A (001) film of FeS2 (about 8 Å thick, with Te for the outermost S) was studied in HSEsol, where its calculated band gap equals 1.34 eV.
LaYTaNbO8 in No. 3 was studied in DFT (LDA), where its calculated band gap equals 3.50 eV.
Within DFT-PBE, the (10-10) surface of CdZrN2 in R-3m (3.8 Å film) is found to have a calculated band gap of 0.21 eV.
Within DFT-HSE06, a sheet of GeSb2Te4 in R3m (1 layer) is found to have a calculated band gap of 0.55 eV.
Cd4Ca4AsP3Cl4 in No. 187 was studied in revPBE, where its calculated band gap equals 0.32 eV.
ordered HfGe0.5Si0.5O4 in No. 12 was studied in PBE0@PBE, where its calculated band gap equals 4.21 eV.
ordered AlSb0.6As0.4 in No. 44 was studied in DFT-r2SCAN, where its calculated band gap equals 1.25 eV.
The (0 0 1) surface of aurostibite (AuSb2) (13.6 Å film) was studied in DFT-PBE, where its calculated band gap equals 0.00 eV. Experiment gives bulk AuSb2 (Pa-3) a band gap of 0 eV (a metal, no gap).
Within HSE06@PBE, the (001) surface of YNbO4 in P2/c (10.6 Å film) is found to have a calculated band gap of 5.55 eV. Experimentally, bulk YNbO4 (C2/c) has an optical gap of 4.3 eV (luminescence excitation spectrum).
the HfWO4(1 0 0) surface in No. 31 (7.6 Å film) was studied in DFT-PBE, where its calculated band gap equals 0.00 eV.
Within DFT (LDA), the rutile GeO2(1 0 0) surface (11.2 Å film) is found to have a calculated band gap of 2.33 eV. When bulk GeO2 (rutile, P42/mnm) is measured, the band gap is 4.68 eV.
Within HSE06@PBE, corundum-type Lu2S3 is found to have a calculated band gap of 3.52 eV. As measured, it has a band gap of 3.44 eV (295 K, optical absorption edge).